Computed values

[vdW-DF] graphite (C) in P6_3/mmc, No. 194 (remark: without LO-TO splitting): highest-frequency Γ mode without LO–TO splitting = 1498 cm-1 [lab value: highest zone-centre phonon = 1588 cm⁻¹ (hexagonal graphite, 298 K, E1u mode, infrared-active, infrared reflectance)]
[r²SCAN+D3(BJ)] orthorhombic SiSe2 in Ibam, -1.5% biaxial strain in the (100) plane (remark: without LO-TO splitting): highest-frequency Γ mode without LO–TO splitting = 514 cm-1 [lab value: unstrained SiSe2 (bulk chain structure of edge-sharing tetrahedra, Ibam): highest zone-centre phonon = 515 cm⁻¹ (Raman)]
[GGA-PBE] PdNiSi in F-43m (remark: without LO-TO splitting): highest-frequency Γ mode without LO–TO splitting = 278 cm-1
[rev-vdW-DF2] trigonal Te in P3221, +1.2% uniaxial strain along [0001] (remark: without LO-TO splitting): highest-frequency Γ mode without LO–TO splitting = 120 cm-1 [lab value: unstrained Te (P3121): highest zone-centre phonon = 141.2 cm⁻¹ (powder, Raman)]
[PET-OMAD-S (machine-learned potential)] In3GaSb4 in P-43m, No. 215 (remark: without LO-TO splitting): highest-frequency Γ mode without LO–TO splitting = 191 cm-1
[GGA-PBEsol] LiGaSiO4 in C2/m, at 12 GPa (remark: without LO-TO splitting): highest-frequency Γ mode without LO–TO splitting = 1028 cm-1
[GGA-PBE] B1 AgCl (remark: without LO-TO splitting): highest-frequency Γ mode without LO–TO splitting = 95 cm-1 [lab value: highest zone-centre phonon = 105 cm⁻¹ (290 K, far-infrared reflection)]
[SevenNet-l3i5 (machine-learned potential)] TiMo6 in Fmmm, No. 69 (remark: without LO-TO splitting): highest-frequency Γ mode without LO–TO splitting = 233 cm-1
[PET-OMAD-S (machine-learned potential)] Ge2GaSb3Te4Se4 in Cm, No. 8 (remark: without LO-TO splitting): highest-frequency Γ mode without LO–TO splitting = 198 cm-1
[GGA-PBEsol] cubic HfO2 in Fm-3m, at 4 GPa (remark: without LO-TO splitting): highest-frequency Γ mode without LO–TO splitting = 599 cm-1 [lab value: HfO2 (P21/c) at ambient pressure: highest zone-centre phonon = 773 cm⁻¹ (Raman scattering)]
[GGA-PBEsol] Cd3SSe2 in I-4m2, No. 119 (remark: without LO-TO splitting): highest-frequency Γ mode without LO–TO splitting = 258 cm-1
[MACE-MPA-0 (machine-learned potential)] GeSSe, sheet, -2% biaxial strain in its plane (remark: without LO-TO splitting): highest-frequency Γ mode without LO–TO splitting = 318 cm-1
[GGA-PBE] wurtzite GaAs in P6_3mc, No. 186 (remark: without LO-TO splitting): highest-frequency Γ mode without LO–TO splitting = 254 cm-1 [lab value: GaAs (P63mc): highest zone-centre phonon = 267 cm⁻¹ (nanostructure, Raman scattering at room temperature)]
[PET-OMat-S (machine-learned potential)] NiPtAgAl in F-43m (remark: without LO-TO splitting): highest-frequency Γ mode without LO–TO splitting = 232 cm-1
[GFN1-xTB (tight binding)] WMoS4 in P-6m2, +1.5% uniaxial strain along [0001], other dimensions held (remark: doubtful: it relaxed to a cell whose proportions differ from the given one's by over 8%; without LO-TO splitting): highest-frequency Γ mode without LO–TO splitting = 444 cm-1
[GGA-PBE] norsethite BaMgC2O6 in R-3m, No. 166, (10-10) plane strained biaxially by +2.25%, remaining dimensions unchanged (remark: without LO-TO splitting): highest-frequency Γ mode without LO–TO splitting = 1402 cm-1
[PET-OMat-S (machine-learned potential)] Co2P in Fm-3m, on the lattice of Ir2P (remark: without LO-TO splitting): highest-frequency Γ mode without LO–TO splitting = 227 cm-1
[GGA-PBEsol] HgPbSe2 in P3m1, No. 156 (remark: without LO-TO splitting): highest-frequency Γ mode without LO–TO splitting = 169 cm-1
[GGA-PBE] fluorite-type SnO2 in Fm-3m (remark: without LO-TO splitting): highest-frequency Γ mode without LO–TO splitting = 495 cm-1 [lab value: SnO2 (rutile, P42/mnm): highest zone-centre phonon = 782 cm⁻¹ (single crystal, B2g, Raman active)]
[PET-OMat-S (machine-learned potential)] HfZr3N4 in Cmmm, No. 65 (remark: without LO-TO splitting): highest-frequency Γ mode without LO–TO splitting = 491 cm-1
[PBE+D3(BJ)] montroydite (HgO) in Pnma, No. 62 (remark: without LO-TO splitting): highest-frequency Γ mode without LO–TO splitting = 558 cm-1
[LDA] zinc-blende HgSe in F-43m, -1.2% biaxial strain in the (111) plane (remark: without LO-TO splitting): highest-frequency Γ mode without LO–TO splitting = 142 cm-1 [lab value: unstrained HgSe (F-43m): highest zone-centre phonon = 132 cm⁻¹ (far-infrared reflectivity)]
[MACE-MPA-0 (machine-learned potential)] GeZr3O8 in P-4m2 (remark: without LO-TO splitting): highest-frequency Γ mode without LO–TO splitting = 647 cm-1
[PET-MAD-S 1.6 (machine-learned potential)] InGaSe2 in I222 (remark: without LO-TO splitting): highest-frequency Γ mode without LO–TO splitting = 255 cm-1